DFT results

Compound & Space group & System & measured & Theory & Average volume per atom [Å³/atom] \\
\hline
monoclinic ZrTiNb$_{4}$N$_{6}$ & C2 & (001)-plane biaxial strain: +1.6% & - & PET-OMAD-S (machine-learned potential) & 11 \\
orthorhombic ZrTiVSi$_{3}$ & Amm2 & - & - & GGA-PBE & 16 \\
rhombohedral Hf$_{2}$Ta$_{3}$C$_{5}$ & R$\bar{3}$m & -0.5% strain applied along the [1$\bar{1}$00] axis & - & GGA-PBEsol & 11 \\
tetragonal La$_{2}$YAl$_{3}$O$_{9}$ & P4/mmm & (001)-plane biaxial strain: +0.75% & - & GGA-PBE & 11 \\
tetragonal HoAgS$_{2}$ & I4$_{1}$/amd & - & HoAgS2 (P21): volume 21.78 Å³/atom (diffraction) & MACE-MPA-0 (machine-learned potential) & 22 \\
trigonal Cd$_{4}$Pb$_{2}$SeS$_{5}$ & P3m1 & - & - & MACE-MPA-0+D3(BJ) (machine-learned potential) & 29 \\
TiNbSi4 & Amm2 & - & - & SevenNet-0 (machine-learned potential) & 15 \\
orthorhombic Cu$_{6}$AlSn & Pmm2 & - & - & GGA-PBEsol & 13 \\